Computed values

CrCl3 [R-3] (keeping the CrBr3 lattice) was studied in HSE06, where its calculated band gap equals 3.61 eV. In experiments on unstrained CrCl3 (monoclinic layered, C2/m), the optical gap is 3.1 eV (optical transmission).